Crystal	Space group	Case	observed	Theory	Remark	Result
monoclinic SnGe2SiO8	P2/m, No. 10	-	-	r2SCAN	-	calculated largest spacing between adjacent energy levels near the Fermi level 2.638 eV; calculated E_LUMO − E_HOMO 2.638 eV
Hf7TiTa4Fe4	C2/m	-	-	PBEsol	doubtful: it relaxed to a cell whose proportions differ from the given one's by over 8%	net spin moment 0.14 Bohr magnetons per atom
BaYAgS2Se	Cmcm	neutral Ba interstitial, 36-atom cell, from the pure elements	-	r2SCAN+rVV10	doubtful	formation energy 1.90 eV
GdRuSi	P4/nmm	(100) surface, 4.2 Å film	-	MACE-MPA-0 (machine-learned potential)	-	specific surface energy 1.43 J/m²
tetragonal HgSb2 (110) surface	I41/amd, No. 141	10.3-Å-thick slab	-	HSE12s	doubtful: it includes the strain energy of another functional's geometry	specific surface energy 0.42 J/m²
SiSSe	P21/c	sheet, 2 layers	-	LAK	-	electron affinity 2.99 eV
triclinic TiTa4Mo	P-1, No. 2	-	-	HSE06	-	calculated E_gap 0.00 eV
triclinic Bi4Ta2O11	P-1, No. 2	zirconium-on-tantalum substitution (Zr(Ta)) (site 1 of 2), 1 out of 4	-	TM	-	net spin magnetic moment per cell 1 μB; maximum local spin moment 0.172 μB
hexagonal Zr5CuSb3	P63/mcm, No. 193	neutral antisite zirconium on the copper sublattice (Zr(Cu)), 36 atoms per supercell, pure elements as reference	-	HSE06	doubtful: it includes the strain energy of another functional's geometry	formation energy 2.75 eV
tetragonal Zr2NbPd	P4/mmm, No. 123	-	-	PET-OMAD-S (machine-learned potential)	-	bulk modulus B 127 GPa
trigonal InGeTe3	P-31m, No. 162	-	-	r2SCAN+rVV10	-	arithmetic mean of the Voigt and Reuss shear moduli 15.45 GPa; isotropic Young's modulus in the Voigt–Reuss–Hill (VRH) scheme 38.89 GPa; elastic stiffness coefficient c11 78.30 GPa; elastic stiffness coefficient c12 25.75 GPa; elastic stiffness coefficient c13 10.40 GPa; elastic stiffness coefficient c33 28.02 GPa
orthorhombic Cs2KRbMg2Cd2Sb4	Fmm2, No. 42	-	-	SCAN	-	V/N 35.1 Å^3/atom
monoclinic CsRbO2Cl (010) surface	Cm, No. 8	7.3-Å-thick slab	-	r2SCAN	doubtful: the cells may differ in a second way, such as a distortion that only some of them made, so their differences needn't come from the stated change	density of electronic states g(E) within roughly 0.2 eV on either side of the Fermi level 1.085 states/eV per atom
trigonal Ta2Pt2Se5Te3	P3m1, No. 156	-	-	LDA	-	density of electronic states g(E) within roughly 0.4 eV on either side of the Fermi level 0.440 states/eV per atom
rhombohedral Sb4Te3	R-3m, No. 166	chromium-on-antimony substitution (Cr(Sb)) (3-fold site), 1 out of 16	-	HSE06	doubtful: it includes the strain energy of another functional's geometry	ΔE_sub 0.63 eV
tetragonal cesium strontium chloride (100) surface	-	15.5-Å-thick slab	-	PBEsol	-	calculated minimum vertical band gap 4.757 eV
tetragonal MgTaRh2 (110) surface	P4/mmm, No. 123	4.3-Å-thick slab	-	HSE06	-	electron work function 4.22 eV
rhombohedral PtAl4Si	R-3m, No. 166	neutral native silicon interstitial (Si(i)), 24 atoms per supercell, pure elements as reference	-	HSE06	doubtful: it includes the strain energy of another functional's geometry	formation energy 1.68 eV
orthorhombic SnSTe	Pmc21, No. 26	-	-	LDA	-	V/N 25.6 Å^3/atom
FeCoPt4Ni4	P4mm	(110) surface, 3.8 Å film	-	r2SCAN	-	mean NN distance 2.469 Å; z_max − z_min of the slab's atomic positions 2.536 Å; separation of the closest pair of atoms 2.367 Å
hexagonal Mg7Y3Ru	P63/mmc, No. 194	nickel-on-ruthenium substitution (Ni(Ru)), 1 out of 4	-	PBEsol	-	density of electronic states g(E) within roughly 0.4 eV on either side of the Fermi level 0.688 states/eV per atom
InGaSSe	P2/m	Cd substituting for In, 1 in 8	-	PBEsol	-	ΔE_sub 0.87 eV
tetragonal Pd4Zn2SnGe	P4/mmm, No. 123	lithium-on-zinc substitution (Li(Zn)) (8-fold site), 1 out of 8	-	r2SCAN	-	ΔE_sub -0.78 eV
orthorhombic Zn4SnPbTe8	Amm2, No. 38	-	-	PET-OMAD-S (machine-learned potential)	-	arithmetic mean of the Voigt and Reuss shear moduli 16.47 GPa; isotropic Young's modulus in the Voigt–Reuss–Hill (VRH) scheme 42.53 GPa; maximum phonon frequency at Γ (simulation cell) 185.1 cm^-1; mixing enthalpy with respect to I-42m Zn2PbTe4 and I-42m Zn2SnTe4 -0.087 meV per atom; Poisson's ratio from the Hill-averaged bulk and shear moduli 0.291; polycrystalline P-wave velocity 3.006 km/s
monoclinic Pd3NiGe4	Pm, No. 6	tin-on-germanium substitution (Sn(Ge)) (next to 2 Ge, 2 Ni and 4 Pd), 1 out of 16	-	vdW-DF3-opt1	-	density of electronic states g(E) within roughly 0.4 eV on either side of the Fermi level 0.309 states/eV per atom
Mg8Bi	I4/mmm	(100) surface, 19.4 Å film	-	r2SCAN+SOC	doubtful	density of electronic states g(E) within roughly 0.2 eV on either side of the Fermi level 0.377 states/eV per atom
Ni2GeO4	Fd-3m	Au substituting for Ge, 1 in 4	-	r2SCAN+rVV10	doubtful	net spin magnetic moment per cell 13 μB; maximum local spin moment 1.566 μB
monoclinic ordered Sn0.0625Ge0.1875Si0.75	Cm, No. 8	neutral native silicon interstitial (Si(i)), 48-atom supercell	-	HSE06	-	calculated largest spacing between adjacent energy levels near the Fermi level 0.315 eV; calculated E_LUMO − E_HOMO 0.315 eV
monoclinic La3Pt2Zn4	C2/m, No. 12	-	-	r2SCAN	-	unit-cell parameter a 11.21 Å; b 4.420 Å; unit-cell edge length c 8.653 Å
orthorhombic Ga5NP4	Imm2, No. 44	-	-	PET-OMAD-S (machine-learned potential)	-	V/N 18.0 Å^3/atom
L12 PdCu3	-	molybdenum-on-palladium substitution (Mo(Pd)), 1 out of 8	-	r2SCAN+SOC	doubtful: it includes the strain energy of another functional's geometry	ΔE_sub 2.39 eV
tetragonal ordered Ga0.25Al0.75N	P-4m2, No. 115	neutral vacancy on the nitrogen sublattice (V(N)) (next to 2 Al and 2 Ga), 32-atom supercell	Ga0.25Al0.75N (alloy, P63mc): band gap 5.2 eV (film, doped, 295 K, photoluminescence)	HSE06	-	calculated largest spacing between adjacent energy levels near the Fermi level 2.477 eV; calculated E_LUMO − E_HOMO 0.000 eV